1. K<sub>3</sub>TaNb<sub>2</sub>O<sub>9</sub> (P4/mmm, No. 123): r²SCAN volume 12.8 Å³ per atom
2. HfZrS<sub>2</sub>Se<sub>2</sub> (P-3m1, No. 164), uniaxially strained by +2% along [1-100]: MACE-MPA-0+D3(BJ) (machine-learned potential) energy relative to the unstrained cell 3.400 meV/atom, uniaxial stress, positive in tension 2.291 GPa
3. Ca2ZrMnBi4 (P-4m2): GGA-PBE net moment 0.36 μB per atom
4. ordered Ge<sub>0.75</sub>Si<sub>0.25</sub> (P3m1, No. 156), uniaxially strained by -1% along [0001]: GGA-PBE volume 22.8 Å³ per atom
5. spinel zinc thiochromite (Fd-3m, No. 227), using the ZnAl<sub>2</sub>S<sub>4</sub> cell parameters: HSE largest spin moment on one atom 3.093 μB
6. Sr<sub>2</sub>TaSnO<sub>6</sub> (Fm-3m, No. 225): GGA-PBE density of states within about 0.2 eV of the Fermi level 0.200 states/eV per atom
7. ordered WS<sub>1.5</sub>Se<sub>0.5</sub> (P3m1, No. 156), uniaxially strained by +2% along [11-20]: HSE06@PBE theoretical band gap 1.26 eV
8. ordered In<sub>0.5</sub>Ga<sub>0.5</sub>Se (R3m, No. 160), at 6 GPa: r2SCAN+D3(BJ) volume 23.5 Å³ per atom
9. NbMnIrNi (Pmm2, No. 25), uniaxially strained by +0.5% along [100]: GGA-PBEsol volume 13.5 Å³ per atom
10. niobium dioxide (NbO<sub>2</sub>) (C2/m, No. 12), (100)-plane biaxial strain: +2.4%, cell clamped out of plane: r²SCAN (remark: doubtful: the gap is so narrow that the bands may be crossed or inverted) theoretical smallest direct gap 0.405 eV
11. S1 Se1 Te1 Zn3 (P3m1): Stillinger-Weber (force field) volume 23.8 Å³ per atom
12. TiNbN<sub>2</sub> (P4/mmm, No. 123): GGA-PBE density of states within about 0.2 eV of the Fermi level 0.466 states/eV per atom, mean Fermi velocity 7.849 10⁵ m/s
13. ordered W<sub>0.5</sub>Mo<sub>0.5</sub>O<sub>3</sub> (Imma, No. 74): AM05 (remark: doubtful: the gap is so narrow that the bands may be crossed or inverted) theoretical band gap 0.03 eV
14. In2VPO8 (Amm2), +3.6% biaxial strain in the (001) plane, other dimensions held: PET-OMAD-S (machine-learned potential) energy relative to the unstrained cell 22.76 meV/atom, mean in-plane stress, positive in tension 7.122 GPa
15. Ru<sub>2</sub>CoPdSi<sub>8</sub> (P2/m, No. 10): PET-OMat-S (machine-learned potential) bulk modulus 153 GPa
16. Cd3Bi2S2Cl8 (C2/m): PBE+D3 bulk modulus 29 GPa
17. ordered Ge<sub>0.5</sub>Si<sub>0.5</sub>O<sub>2</sub> (F-43m, No. 216): RPBE volume 19.9 Å³ per atom
18. BiSbTe3 (C2/m): LDA (remark: doubtful: it includes the strain energy of another functional's geometry) energy of formation -0.08 eV per atom
19. ordered Hf<sub>0.5</sub>Zr<sub>0.5</sub>O<sub>2</sub> (P-4m2, No. 115): GGA-PBE theoretical band gap 4.29 eV
20. TiMo<sub>2</sub>S<sub>3</sub>Se<sub>3</sub> (P3m1, No. 156): PBE+D3(BJ) volume 18.6 Å³ per atom
21. Ba<sub>2</sub>Mn<sub>3</sub>As<sub>2</sub>O<sub>2</sub> (I-4m2, No. 119), uniaxially strained by -3% along [110]: MACE-MPA-0 (machine-learned potential) energy relative to the unstrained cell 4.820 meV/atom, uniaxial stress, positive in tension -2.273 GPa
22. Au<sub>3</sub>In (P-3m1, No. 164): rSCAN (remark: doubtful) density of states within about 0.2 eV of the Fermi level 0.281 states/eV per atom
23. Pb<sub>3</sub>C<sub>2</sub>Ge (P3m1, No. 156): GGA-PBEsol density 9.085 g/cm³, mean distance to the nearest neighbour 2.421 Å, lattice constant a 3.689 Å, lattice constant c 22.28 Å, mean distance from the Pb site to its first shell of neighbours 2.428 Å
24. Ni<sub>2</sub>In<sub>3</sub> (P-3m1, No. 164), at 8 GPa: GGA-PBEsol lattice constant a 4.258 Å, lattice constant c 5.190 Å, density 9.412 g/cm³, mean distance to the nearest neighbour 2.572 Å, shortest distance from Ni to its first shell of neighbours 2.567 Å, longest distance from Ni to its first shell of neighbours 2.868 Å [experiment: Ni2In3 (P-3m1) at ambient pressure: a = 4.387, c = 5.295 Å (diffraction)]
25. MgZnSSe (P3m1, No. 156): vdW-DF2 energy of formation -1.29 eV per atom
26. tin carbide (SnC) (P6<sub>3</sub>mc, No. 186), ε<sub>biax</sub> = +2% in the (0001) plane: r²SCAN hole mass (harmonic mean over directions) 0.185 m_e, mean in-plane stress, positive in tension 6.236 GPa
27. HfTiGe<sub>2</sub>O<sub>8</sub> (Pm, No. 6), uniaxially strained by +1.6% along [010]: MACE-MPA-0 (machine-learned potential) (remark: doubtful) energy relative to the unstrained cell 1.713 meV/atom, uniaxial stress, positive in tension 1.970 GPa
28. Mo3CrN4 (C2/m), +1% uniaxial strain along [0001]: GGA-PBEsol longest distance from Mo to its first shell of neighbours 2.163 Å, mean transverse strain -0.298 %
29. K<sub>5</sub>NaS<sub>3</sub> (P-62m, No. 189): GGA-PBE energy of formation -0.89 eV per atom
30. Nb2CN (Pmm2), -1% biaxial strain in the (100) plane: GGA-PBE longest distance from N to its first shell of neighbours 2.256 Å, strain normal to the (100) plane 0.322 %
31. ScInGaN<sub>3</sub> (Imm2, No. 44), (001)-plane biaxial strain: +2.4%, cell clamped out of plane: GGA-PBEsol lowest optical phonon at the zone centre (negative if imaginary) 118.4 cm⁻¹
32. Cs<sub>2</sub>CdSnCl<sub>6</sub> (P4/mmm, No. 123): GGA-PBEsol lowest optical phonon at the zone centre (negative if imaginary) -37.83 cm⁻¹